Simulation summary

Formula	Symmetry	System	experiment	Theory	Computed energy gap [eV]
Mg3GeN	Pm-3m	-	-	HSE06 hybrid DFT	0.00
rhombohedral BiFeO3	-	-	-	PBEsol+DMFT	2.77
cubic Na3Sb	Fm-3m	+0.5% uniaxial strain along [001]	unstrained Na3Sb (α, P63/mmc): band gap 1.1 eV	DFT-LDA	0.58
InBSb2	P-4m2	+1.6% uniaxial strain along [001]	-	DFT-LDA	0.00
LiNbRhGa	F-43m	-	-	HSE06 hybrid DFT	0.99
BeCdZn4S2TeSe3	P1	-	-	revPBE0	3.13
monoclinic Cu2SiS3	Cc	+1.2% uniaxial strain along [001]	unstrained Cu2SiS3 (Cc): band gap 2.56 eV (powder)	PBE0	3.13
Na2MgZnSTe2	Cm	-	-	HSE06 hybrid DFT	2.75
LuAlB2O6	R-3	-	-	HSE06 hybrid DFT	7.78
Bi2OS2	Ibam	+1.5% shear strain between [100] and [001]	unstrained Bi2OS2 (tetragonal layered, CeOBiS2 type, P4/nmm): band gap 0.99 eV (powder, diffuse reflectance)	rev-vdW-DF2	1.43
Mo3RuCN3	Pm	-	-	optB88-vdW	0.00
Cd6ZnS7	R3m	-	-	HSE06 hybrid DFT	2.16
YSc6InN8	Cmmm	-	-	evGW0@r²SCAN	1.48
β-Ag2CdI4	I-42m	-2.4% biaxial strain in the (100) plane	-	HISS	3.35
Y2InCu3O6	C2/m	at 12 GPa	-	r2SCAN meta-GGA	2.44
Ca5B3O9F	Cm	at 6 GPa	-	LAK	5.15